Benchmark for C12H24INaO6 (R-3)

Volume: calculated: r²SCAN+rVV10 9.09 Å³/atom | expt.: 9.59 Å³/atom (293 K, diffraction)